- PICl6 (space group #113): SevenNet-l3i5+D3(BJ) (machine-learned potential) volume 30.9 A^3/atom
- GaAl3P2As2 (space group Cmm2): rSCAN calculated Eg 1.60 eV
- Pt5PbP (space group #123): MACE-MPA-0 (machine-learned potential) single-crystal elastic constant C44 32.36 GPa, ν_VRH 0.400, longitudinal wave velocity of the polycrystalline aggregate 3.759 km/s, transverse acoustic velocity vT in polycrystalline form 1.534 km/s, ΘD (elastic) 202.1 K
- USb2 (space group P4/nmm), +0.5% uniaxial strain along [100]: PBEsol lattice constant c 8.503 Å, density 10.40 g/cm³, nearest-neighbor distance averaged over all atoms 3.050 Å, minimum first-shell distance around Sb 3.007 Å, largest Sb–ligand distance in the first coordination shell 3.207 Å, average lateral strain -0.208 %; vs lab value: unstrained USb2 (P4/nmm): a = 4.272, c = 8.741 Å (X-ray powder diffraction); unstrained USb2 (tetragonal, P4/nmm): density 10.04 g/cm³
- monoclinic Nb12WO33, -1% equibiaxial strain in (100): r2SCAN volume 13.8 A^3/atom
- fluorite-type PtSn2: r²SCAN+SOC N(E) within ~0.2 eV of EF 0.314 states/eV per atom, average Fermi velocity 8.593 10⁵ m/s
- Ag2FeCuP2O8 (space group P-4): HSE06 (remark: doubtful: it relaxed to a cell whose proportions differ from the given one's by over 8%) volume 14.1 A^3/atom
- AgAu3Bi4O8 (space group Imm2): LDA directional harmonic mean hole mass ⟨1/mh*⟩⁻¹ 1.578 m_0
- Zr3Ir2Cu (space group P4/mmm), on the lattice of Zr3Co2Cu: r2SCAN nearest-neighbor distance averaged over all atoms 2.757 Å, average nearest-neighbor distance at the 14-coordinate Ir site 2.956 Å
- ordered HgAlSe0.5Te1.5 (space group #5): r2SCAN volume 30.6 A^3/atom
- Hf2VC2N (space group #44): HSE06 N(E) within ~0.2 eV of EF 0.296 states/eV per atom
- CeRuAsO (space group #129): PBEsol enthalpy of formation -1.87 eV atom⁻¹
- Ba2AgCd4Al3 (space group #115): optPBE-vdW enthalpy of formation -0.25 eV atom⁻¹
- 4H-ZnS, uniaxial strain ∥ [0001]: -1%: PBEsol calculated Eg 2.15 eV; vs lab value: unstrained ZnS (4H, P63mc): band gap 3.85 eV
- Sr2UCdO6 (space group Fm-3m): HSE06 (remark: doubtful: it includes the strain energy of another functional's geometry) enthalpy of formation -2.71 eV atom⁻¹
- Ba2Mg2Sb3 (space group #12), uniaxial strain ∥ [001]: -0.5%: r2SCAN directional harmonic mean hole mass ⟨1/mh*⟩⁻¹ 0.439 m_0, total energy per atom referenced to zero strain 0.196 meV/atom, uniaxial tensile stress (negative in compression) -0.326 GPa
- MnAlBSnO6 (space group #146): LDA total magnetic moment per atom 0.50 Bohr magnetons per atom
- LiGaS2 (space group I-42d): r2SCAN enthalpy of formation -1.21 eV atom⁻¹
- HfTi2N2 (space group Immm): r2SCAN N(E) within ~0.2 eV of EF 0.388 states/eV per atom, VRH shear modulus G 142.2 GPa, Hill-averaged Young's modulus 348.8 GPa, ν_VRH 0.227, longitudinal wave velocity of the polycrystalline aggregate 7.022 km/s, transverse acoustic velocity vT in polycrystalline form 4.175 km/s
- AgPdAu2In (space group #156): HSE06 volume 19.7 A^3/atom
- RuAl4Ni5 (space group #156): HSE06 calculated Eg 0.00 eV
- Pb2Y2ZnW2O12 (space group #148): PBEsol me* 1.63 m_0
- Ti3Ir2PdZnIn2 (space group #38): LDA N(E) within ~0.2 eV of EF 0.608 states/eV per atom
- Sc2FeGaC (space group #123): PBEsol+SOC N(E) within ~0.2 eV of EF 0.634 states/eV per atom